Calculated properties

crystal, symmetry, theory, remark, result, experiment
NaCuHf2Se5, Cmcm, hybrid DFT (HSE06), -, mean atomic volume 24.1 Å^3/atom, volume = 23.10 Å³/atom (diffraction)
(H3O)BeAsO4, P1, DFT (r2SCAN), -, mean atomic volume 9.5 Å^3/atom, -
NaV2F6, P312, PBE+U, the magnetic order is undecided, largest atomic magnetic moment 2.26 Bohr magnetons; saturation magnetisation μ_0M_s 0.46 T; ferromagnetic stabilization energy relative to the lowest competing magnetic order 0.0 meV per magnetic atom, -
LiMnF4, P21/c, DFT (r2SCAN), -, current spin polarization along the optimal direction 0.0 %; maximum altermagnetic splitting ΔE_max 0.00 eV; mean altermagnetic band splitting 0.000 eV; energy gain of the most stable altermagnetic configuration over the lowest non-altermagnetic one -0.3 meV per magnetic atom, -
AgSr2CuO4, P4/mmm, DFT (r2SCAN), -, mean atomic volume 14.0 Å^3/atom, -
iron(II) fluoride, C2/m, r2SCAN+U, the magnetic order is undecided, largest atomic magnetic moment 3.51 Bohr magnetons; saturation magnetisation μ_0M_s 1.22 T; ferromagnetic stabilization energy relative to the lowest competing magnetic order -0.2 meV per magnetic atom, "FeF2 (P42/mnm): ordered moment = 4 μB (for Fe, 23 K); FeF2 (amorphous): saturation moment per atom = 1.3 μB (film, approximate; saturated at high field, below 21 K, magnetization)"
Sc2RhPt, Fm-3m, DFT-PBE, -, theoretical bandgap 0.00 eV, -
Na2MoCl4, P4/mcc, r2SCAN+U+rVV10, -, mean atomic volume 25.3 Å^3/atom, -
ZnMnFe2S4, I-42m, DFT (r2SCAN), -, E_f -0.75 eV per atom, -
Na2TaNbO6, P21, DFT (r2SCAN), -, net magnetization 0.00 μB/atom, -
BaLuCuTe3, Cmcm, HSE06 under pressure (with r2SCAN+rVV10's cells and pressures), -, derivative of the HSE06 energy gap with respect to ln V 2.83 eV; HSE06 volume deformation potential of the minimum direct band gap 1.38 eV, -
K2PdTe2, Immm, DFT (r2SCAN), -, E_f -0.95 eV per atom, -
Lu2HfRe5Al, C2/m, DFT (r2SCAN), -, theoretical density 15.60 g/cm3; crystal binding energy relative to isolated atoms 6.67 eV per atom; Fermi-level density of states 0.52 per eV per atom, -
Cs3LiGe4, Cmcm, hybrid DFT (HSE06), -, theoretical direct band gap 1.41 eV, -
Ba2Zr3F16, P-1, PBE0, -, theoretical bandgap 9.10 eV, -
BaCuScTe3, Cmcm, HSEsol, -, mean atomic volume 28.4 Å^3/atom, -
Ba2TaO3N, Immm, hybrid DFT (HSE06), -, theoretical direct band gap 1.87 eV; theoretical density 7.62 g/cm3, -
Mn4FeCr3F20, P-1, r2SCAN+U, -, mean atomic volume 12.9 Å^3/atom, -
MnMoBr6, P312, r2SCAN+U+rVV10, -, E_f -0.89 eV per atom, -
iodine pentoxide, P-1, r2SCAN+rVV10, -, E_f -0.21 eV per atom, "I2O5 (P21/c): formation enthalpy = -158.07 kJ/mol, or -0.23404 eV/atom (298 K)"
Cs2AgNiF6, I4/mmm, r2SCAN+U, -, theoretical bandgap 0.42 eV, -
Na2La2SnSe5, C2/m, r2SCAN+rVV10, -, theoretical density 5.00 g/cm3, -
VMnB, Pnma, DFT (r2SCAN), -, E_f -0.48 eV per atom, -
CsAgO, Cmcm, DFT (r2SCAN), -, high-frequency dielectric constant ε_∞ (r2SCAN) 4.08, -
Mg3ZnO4, P2/c, DFT (r2SCAN), -, E_f -2.62 eV per atom, -
Pa2GeAsTe2, P42/mmc, DFT-PBEsol, -, mean atomic volume 24.1 Å^3/atom, -
CaMn2Sb2, I41md, a study of an altermagnet's splitting in HSE06 (with r2SCAN's k-mesh correction), from a coarse k-mesh, mean altermagnetic spin-splitting energy calculated with the HSE06 hybrid functional 0.101 eV, -
Li2PbMgO4, I-4m2, DFT (r2SCAN), -, net magnetization 0.00 μB/atom, -
SrMgCoIn4, P4/mmm, DFT (r2SCAN), -, theoretical bandgap 0.00 eV, -
Tl9LaTe6, I4/m, hybrid DFT (HSE06), -, theoretical bandgap 0.77 eV, -
Ti3PdPt2Sn3, Imm2, DFT (r2SCAN), -, E_f -0.83 eV per atom, -
VSI, P21/m, r2SCAN+rVV10, -, theoretical density 4.54 g/cm3; formation energy with respect to competing phases 30 meV per atom; crystal binding energy relative to isolated atoms 4.13 eV per atom, -